Simulation summary

KNdTe₂ [No. 166]
functional: r2SCAN+rVV10
volume: 36.9 Å³/atom
experiment: volume = 36.97 Å³/atom (diffraction)